First-principles data

1. ilmenite-type lithium niobate(11-20), 5.2 Å film: SevenNet-l3i5 (machine-learned potential) E_surf 0.5 J m⁻²
2. TaN (tantalum nitride), (10-10) surface slab, about 8 Å thick, with Hf for the outermost Ta: DFT (r2SCAN) average DOS within approximately ±0.2 eV of the Fermi level 0.315 states/eV per atom
3. AlSnN2Br(100) (space group I-4m2, #119), 5.5 Å film: DFT (PBEsol) work function Φ 5.2 eV
4. delta′-NbN (space group P63/mmc): DFT (PBE) volume 11 Å^3/atom; vs experimental value: volume 10.55 Å³/atom (diffraction)
5. Cd2PI (space group P3m1, #156): DFT (PBE) (remark: doubtful: it includes the strain energy of another functional's geometry) ΔE_f -0.3 eV/atom
6. LiSbO2 (space group P4mm, #99), isolated sheet, 1 layer: DFT (LDA) theoretical lowest direct band-gap energy E_dir 2.738 eV
7. LuInO3 (space group R-3): HSE06@PBE theoretical lowest direct band-gap energy E_dir 4.762 eV
8. CdHgSe2(11-20) (space group P3m1, #156), 6.5 Å film: DFT (PBEsol) E_vac − E_CBM 4.3 eV
9. δ-titanium hydride(110), 13.9 Å film: r²SCAN+rVV10 work function Φ 3.2 eV
10. Cu2InAlS4 (space group I-4, #82), point defect Co_Cu (site 1 of 2), 1 in 8: SevenNet-l3i5 (machine-learned potential) ΔE_sub 0.7 eV
11. WNbO4(010) (space group Cmmm, #65), 7.0 Å film: DFT (r2SCAN) work function Φ 5.2 eV
12. Zn3S2Se(100) (space group Imm2, #44), 9.6 Å film: HSE06@PBE ionization potential 6.7 eV
13. Sb4SSe2Te3 (space group Cm, #8): PBE+D3(BJ) Hill-averaged shear modulus G_H 24.54 GPa, Young's modulus (Voigt–Reuss–Hill average) 61.09 GPa, ν_H 0.245
14. tetragonal hafnia: DFT (PBEsol) theoretical band gap 4.5 eV; vs experimental value: HfO2 (monoclinic, P21/c): band gap 5.7 eV
15. Fe2CoNi (space group P4/mmm, #123): EAM (force field) (remark: doubtful: it relaxed to a cell whose proportions differ from the given one's by over 8%) volume 11 Å^3/atom
16. GdCuAl3 (space group I4mm), (100) surface, 4.1 Å film: DFT (PBEsol) work function Φ 4.2 eV